First-principles data

NaCaRuGe$_{2}$ (space group No. 12), neutral Va$_{Ru}$; r²SCAN; vacancy-induced change in total magnetic moment: 0.00 μB
(104) Sc$_{4}$PdZn$_{3}$ surface (space group No. 123); r²SCAN (remark: on (104), S next to Sc, H to Sc and Zn); r2SCAN dissociative adsorption energy of H$_{2}$S (adjacent fragments): -2.50 eV
CaCd$_{7}$O$_{8}$ (space group No. 187); r²SCAN; D$_{calc}$: 6.42 g/cm³; energy above the convex hull of competing phases: 58 meV per atom; cohesive energy per atom: 3.47 eV atom⁻¹
ordered Mg$_{0.125}$Zn$_{0.875}$Se (space group No. 216); r²SCAN (remark: no self-trapped carrier was found); self-trapping energy of the hole polaron: 0.00 eV
Sn$_{3}$WO$_{6}$ (space group No. 15); HSE06; minimum vertical separation between the two lowest conduction bands near the CBM (HSE06, up to 5 eV): 0.02 eV
(100) A15 Nb$_{3}$Os surface; BEEF-vdW, on RPBE's structures; BEEF-vdW hydrogen adsorption energy E$_{ads}$: -0.73 eV
(10-1) Sm$_{2}$GaGe surface (space group No. 11); RPBE (remark: on (10−1), with the saddle 0.76 eV below the gas); DFT-RPBE CO$_{2}$ dissociation barrier starting from the gas-phase molecule: 0.00 eV
BaLu$_{2}$Se$_{4}$ (space group No. 62); r²SCAN+rVV10; rigidity modulus: 34 GPa; modulus of elasticity in tension: 86 GPa
(110) Hg$_{8}$Cd$_{3}$CrTe$_{12}$ surface (space group No. 1); r²SCAN+rVV10; γ$_{surf}$: 0.3 J m-2
ordered BeGe$_{0.5}$Si$_{0.5}$P$_{2}$ (space group No. 82); r²SCANh; net magnetic moment μ: 0.0 μB per atom
(201) YNi$_{2}$Si surface (space group No. 62), spin-paired calculation; r²SCAN; workfunction: 3.7 eV
Co$_{3}$FeS$_{8}$ (space group No. 148); r²SCAN; ΔH$_{f}$: -0.5 eV atom⁻¹
MgRuB (space group No. 70); r²SCAN+rVV10; rigidity modulus: 64 GPa; modulus of elasticity in tension: 171 GPa
Cd$_{3}$Ta$_{2}$O$_{8}$ (space group No. 15); an optimally tuned hybrid (PBE-based, with a spin-orbit correction); calculated direct–fundamental bandgap difference (optimally tuned hybrid functional): 0.06 eV
Ba$_{16}$Al$_{31}$AsO$_{64}$ (space group No. 1); r²SCAN; atomic volume: 15 Å^3/atom
ZnGaSbTe (space group Pmn21); r²SCAN+rVV10; net magnetic moment μ: 0.0 μB per atom
BaCaGa4O8 (space group Imm2), neutral O vacancy, O-rich; HSE06; formation enthalpy: 4.0 eV
cesium telluride (space group No. 62); r²SCAN; atomic volume: 53 Å^3/atom
(10-10) η-MgZn$_{2}$ surface (space group No. 194); r²SCAN; γ$_{surf}$: 0.9 J m-2
Bi$_{6}$WO$_{12}$ (space group No. 148); r²SCAN+rVV10; rigidity modulus: 28 GPa; modulus of elasticity in tension: 75 GPa
BaBiO(BO$_{3}$) (space group No. 62); r²SCAN; ΔH$_{f}$: -2.4 eV atom⁻¹
(10-10) BaMo$_{3}$Se$_{3}$ surface (space group No. 176); r²SCAN; workfunction: 2.6 eV
Pb2O3 (space group P21/c), compare: mixture; PBEsol; V$_{PBEsol}$: 15.43 Å^3/atom; E$_{f}$ (PBEsol): -1.000 eV atom⁻¹; vs measured: volume 15.28 Å³/atom (diffraction), formation enthalpy -491.7 kJ/mol (298 K)
Cd$_{3}$BeSe$_{4}$ (space group No. 121); r²SCAN; bulk modulus B$_{0}$: 58 GPa